Compound; Symmetry; System; Theory; Remark; Result; experiment
YOCl; Pmmn; -; rev-vdW-DF2; -; mh* (harmonic average over directions) 1.805 mₑ; -
monoclinic InAl5NP3As2; Pm; -; DFT (r2SCAN); -; "mh* (harmonic average over directions) 0.296 mₑ; GH 41.78 GPa; aggregate Young's modulus Y (VRH) 108.1 GPa; Poisson's ratio (Hill) 0.293; Vickers hardness (empirical model) 6.309 GPa"; -
cubic ZrTlAg3S4; P-43m; +0.5% equibiaxial strain in (001); DFT-PBEsol; -; "mh* (harmonic average over directions) 0.751 mₑ; ΔE vs. the undeformed cell 0.265 meV/atom; direction-averaged in-plane stress σip (positive for tension) 0.359 GPa"; -
alpha-SnS; Pnma; +1.6% equibiaxial strain in (001); DFT (r2SCAN); -; "mh* (harmonic average over directions) 0.496 mₑ; ΔE vs. the undeformed cell 1.412 meV/atom; direction-averaged in-plane stress σip (positive for tension) 0.559 GPa"; unstrained SnS (orthorhombic, Pnma): hole mass 0.95 m_e (density-of-states)
Hf4ZrS6Se4; P3m1; at 0.5 GPa; DFT (r2SCAN); -; mh* (harmonic average over directions) 0.338 mₑ; -
hexagonal La2S2HF; P-6m2; in the unit cell of La2Se2HF; DFT-PBEsol; -; "mh* (harmonic average over directions) 1.055 mₑ; GH 38.50 GPa; aggregate Young's modulus Y (VRH) 96.40 GPa; elastic stiffness constant C11 139.1 GPa; elastic stiffness constant C12 64.90 GPa"; -
double perovskite TaLa2LiO6; -; 3 GPa; hybrid DFT (HSE06); doubtful; mh* (harmonic average over directions) 1.490 mₑ; -
SnCd3SeTe3; R3m; -; LAK; -; mh* (harmonic average over directions) 1.469 mₑ; -
MgGeO3; R3; R3 order with 88% unlike pairs; AM05; doubtful; mh* (harmonic average over directions) 2.354 mₑ; -
tetragonal scheelite BiVO4; I41/a; -1% uniaxial strain along [001]; DFT-PBEsol; -; "mh* (harmonic average over directions) 1.127 mₑ; ΔE vs. the undeformed cell 0.487 meV/atom; σ (uniaxial, tension positive) -1.254 GPa"; -
cubic NbHfSrNaO6; F-43m; +3% equibiaxial strain in (001); DFT-PBEsol; doubtful; mh* (harmonic average over directions) 1.509 mₑ; -
rhombohedral ZrPbSc2O6; R3; -; DFT (r2SCAN); -; "mh* (harmonic average over directions) 6.620 mₑ; median photon energy of the optical transitions 7.331 eV"; -
monoclinic AlGa2In3P6; Pm; strained +4.5% in shear between [010] and [100]; PBEsol+D3; -; mh* (harmonic average over directions) 0.211 mₑ; -
cubic CsPbBr3; Pm-3m; +0.5% uniaxial strain along [110]; DFT-PBEsol; -; "mh* (harmonic average over directions) 0.131 mₑ; ΔE vs. the undeformed cell 0.038 meV/atom; σ (uniaxial, tension positive) 0.070 GPa"; unstrained CsPbBr3 (Pnma): hole mass 0.26 m_e (angle-resolved photoelectron spectroscopy)
CTe2; P42/mnm; at 2 GPa; hybrid DFT (HSE06); doubtful; mh* (harmonic average over directions) 0.337 mₑ; -
Na2TlInBr4; P-1; -; DFT (r2SCAN); -; mh* (harmonic average over directions) 0.253 mₑ; -